| Compound | Space group | Case | Theory | Remark | Result | expt. |
|---|---|---|---|---|---|---|
| tetragonal Ba2ZrSnO6 | I4/mmm, no. 139 | S substitutional on O, on 1 of 18 sublattice sites | r2SCAN+D3(BJ) | - | calculated widest gap in the density of states around E_F 3.885 eV; calculated energy of the lowest unoccupied state relative to the highest occupied state 3.885 eV | undoped BaZr0.5Sn0.5O3 (alloy, Pm-3m): band gap = 4.2 eV (UV-vis diffuse reflectance at room temperature) |
| tetragonal Nb2Ni9Cu | P4/mmm, no. 123 | Co substitutional on Cu, on 1 of 4 sublattice sites | r2SCAN | - | substitutional energy 0.18 eV | - |
| tetragonal Ag3AuIn8 | P422, no. 89 | - | HSE03 | - | average volume per atom 22.7 Å³ per atom | - |
| Cu4Cd2Si2Te3Se5 | Cm | - | r2SCAN | - | alloy formation enthalpy from the Aem2 parent compounds Cu2CdSiTe4 and Cu2CdSiSe4 12.87 meV/atom | - |
| trigonal Mo2Ru3Ni | P3m1, no. 156 | (11-20) facet, film 5.4 angstroms in thickness | r2SCAN | - | average nearest-neighbor distance 2.495 Å; slab thickness d between the centres of the outermost atoms 3.999 Å; minimum distance between any two atoms 2.377 Å | - |
| monoclinic BaN6 | P21/m, no. 11 | - | rev-vdW-DF2 | doubtful: it includes the strain energy of another functional's geometry | formation enthalpy -0.23 eV atom⁻¹ | formation enthalpy = -22.3 kJ/mol, or -0.033 eV/atom (monoclinic, 298 K) |
| trigonal MoAs | P3m1, no. 156 | P substitutional on As, on 1 of 18 sublattice sites | HSE06 | - | DOS near E_F (about ±0.4 eV) 0.360 states/eV per atom | - |
| monoclinic YScIn2N4 | P21/m, no. 11 | Sr substitutional on Y, on 1 of 4 sublattice sites | PBEsol | - | calculated widest gap in the density of states around E_F 1.071 eV; calculated energy of the lowest unoccupied state relative to the highest occupied state 0.000 eV | - |